Computed values

Compound; Symmetry; Case; measured; Theory; Remark; Result
VSiC2; P3m1; -; -; DFT-PBE; -; density of states within about 0.2 eV of the Fermi level 0.432 states/eV per atom
Nb; Fm-3m, No. 225; -; Nb (Im-3m): volume = 18.07 Å³/atom (diffraction); WC; -; volume 18.1 Å³ per atom
PbSiBi2; R3m; -; -; rVV10; -; "density of states within about 0.2 eV of the Fermi level 0.483 states/eV per atom; mean Fermi velocity 6.523 10⁵ m/s"
AlB3As4; Imm2, No. 44; at 4.5 GPa; -; rev-vdW-DF2; -; volume 15.4 Å³ per atom
M'-YTaO4; -; -0.5% biaxial strain in the (100) plane; unstrained YTaO4 (P2/c): volume = 12.22 Å³/atom (diffraction); DFT-PBEsol; -; volume 12.0 Å³ per atom
HfZrTiGeO8; I-4; +3% biaxial strain in the (001) plane; -; DFT-HSE06; -; calculated smallest direct gap 4.721 eV
NaScVO4; Pmc21; -; -; DFT-r2SCAN; -; largest spin moment on one atom 1.010 μB
Sn3P4; P63/m; -; -; DFT-PBEsol; -; formation energy 0.29 eV per atom
ZrTi3Si4; Pmc21; Pmc21 order with 30% unlike pairs; -; DFT-r2SCAN; -; "density 4.632 g/cm³; mean distance to the nearest neighbour 2.499 Å; lattice constant a 3.678 Å; lattice constant b 10.16 Å; lattice constant c 6.661 Å"
W2MoS6; P3m1, No. 156; -3% biaxial strain in the (0001) plane; -; GFN1-xTB (tight binding); doubtful: it relaxed to a cell whose proportions differ from the given one's by over 8%; volume 16.2 Å³ per atom
Ga3AlP4; Cm, No. 8; -1% biaxial strain in the (010) plane; -; DFT-r2SCAN; -; mean electron effective mass 0.33 electron masses
PdCuSnBi; P3m1; -; -; MACE-MPA-0 (machine-learned potential); -; "elastic constant C44 29.45 GPa; Poisson's ratio (Hill average) 0.369; longitudinal speed of sound in a polycrystal 3.247 km/s; transverse speed of sound in a polycrystal 1.480 km/s; elastic Debye temperature 179.2 K"
Mn2Pt2GaBi; R3m, No. 160; spins alternating (0001) planes; -; DFT-PBEsol; -; "density of states within about 0.4 eV of the Fermi level 0.601 states/eV per atom; spin polarisation near the Fermi level -13.81 %; largest spin moment on one atom 4.128 μB; energy relative to the ferromagnetic start 69.45 meV per Mn atom"
SnGe2N4; R3m; -; -; GLLB-SC; -; mean electron effective mass 0.16 electron masses
InLi3H8N4; I-4, No. 82; -; -; PET-MAD-S 1.6 (machine-learned potential); without LO-TO splitting; highest zone-center phonon frequency 3495 cm⁻¹
MgZnO2; Cm, No. 8; +4.5% uniaxial strain along [001], other dimensions held; -; DFT-r2SCAN; -; hole mass (harmonic mean over directions) 0.957 m_e
WMo; Cmmm; +2% biaxial strain in the (010) plane; -; DFT-r2SCAN; -; calculated band gap 0.00 eV
β-brass (CuZn); -; -; volume = 12.77 Å³/atom (diffraction); SevenNet-l3i5 (machine-learned potential); -; volume 13.0 Å³ per atom
Co5Ge2Si3; C2/m, No. 12; +1.5% biaxial strain in the (001) plane, other dimensions held; -; DFT-PBEsol; -; "mean distance to the nearest neighbour 2.356 Å; shortest distance from Ge to its first shell of neighbours 2.333 Å; longest distance from Ge to its first shell of neighbours 2.747 Å"
HfCo3P2; P6/mmm, No. 191; -; -; MACE-MPA-0 (machine-learned potential); -; volume 11.8 Å³ per atom
FeSi-type OsSi; P213; -; band gap = 0.34 eV (direct); GLLB-SC; -; calculated smallest direct gap 0.748 eV
LuCuNCl; P3m1; -; -; DFT-PBE; -; volume 17.7 Å³ per atom
B2 MnZn; Pm-3m; -; -; LDA (VWN); -; net magnetic moment 0.00 μB per atom
Ba2ScVN4; P4mm, No. 99; -3.6% biaxial strain in the (100) plane; -; DFT-PBE; -; volume 16.0 Å³ per atom